DFT results

When the point defect C_N (site 3 of 8) in Ge3Si3N8 (Pm, No. 6) (substitution level 1/16) is calculated with MACE-MPA-0 (machine-learned potential), the substitutional energy is 2.52 eV.
We ran SevenNet-0 (machine-learned potential) on GaAl5As6 (C2/m) and found that its heat of formation is -0.18 eV atom⁻¹.
We ran rev-vdW-DF2 on SnGeSeTe (Pmc21, No. 26) and found that its cell volume per atom is 28.1 Å³/atom.
We ran PBE+D3(BJ) on SbNbN2Cl2 (R3m, No. 160) and found that its compression modulus is 45 GPa.
We ran DFT-LDA on Pb3Sn2Si3 (Pm, No. 6) and found that its energy of mixing ΔE_mix (reference states: SnSi3 and SnPb3, both in space group R3m) is 109.3 meV/atom.
When the neutral point defect B_i in Ti8C5 (R-3m, No. 166) (26-atom simulation cell) is calculated with GGA-PBE, the maximum atomic displacement in the host lattice is 0.077 angstrom.
We ran SevenNet-0+D3(BJ) (machine-learned potential) on SbSeI (Pnma, No. 62) and found that its cell volume per atom is 31.1 Å³/atom. As measured, SbSeI (Pnma) has a volume of 31.15 Å³/atom (diffraction).
We ran GGA-PBEsol on the (010) surface of In3P2Sb (Imm2) (13.1 Å film) and found that its electron affinity (EA) is 4.28 eV.
We ran GGA-PBE on the (010) surface of SiC (Cm) (5.6 Å film) and found that its surface formation energy is 1.37 J/m^2. Measurements on SiC (phase not stated) find a mean surface energy of 2.8 J/m² (ceramic).
When alpha-quartz SiO2 (P3221) is calculated with PBE0@PBE, the computed bandgap is 8.46 eV. In the lab, it shows a band gap of 9.0 eV (quartz, approximate).
We ran GGA-PBE on the (010) surface plane of SnInAg (Cm, No. 8) (6.4 Å slab) and found that its WF is 4.09 eV.
We ran MACE-MPA-0+D3(BJ) (machine-learned potential) on the (100) surface plane of In5P4As (Imm2, No. 44) (6.4 Å slab) and found that its surface formation energy is 0.75 J/m^2.
We ran GGA-PBEsol on a film with its surfaces parallel to the (110) planes of CdS (about 10 Å thick, with selenium in place of the outermost sulfur) and found that its average distance from each atom to its closest neighbor is 2.510 angstrom, its vertical height h between the lowest and highest atoms is 8.925 angstrom and its distance from a substituted site to the nearest host atom in the film is 2.555 angstrom.
When the neutral point defect V_N (site 2 of 4) in GaIn3N4 (P3m1, No. 156) (32-atom supercell, referenced to the pure elements) is calculated with GGA-PBEsol, the E_f is 1.48 eV.
When the neutral point defect V_O (site 2 of 6) in Zn3Cd2MgO6 (P3m1, No. 156) (36-atom simulation cell) is calculated with GGA-PBE, the average displacement of first-nearest-neighbor atoms away from the defect site is -0.149 angstrom and the maximum atomic displacement in the host lattice is 0.484 angstrom.
We ran WC on the (110) surface plane of Ti4CN3 (P4/mmm, No. 123) (8.5 Å slab) (remark: doubtful: it includes the strain energy of another functional's geometry) and found that its surface formation energy is 1.63 J/m^2.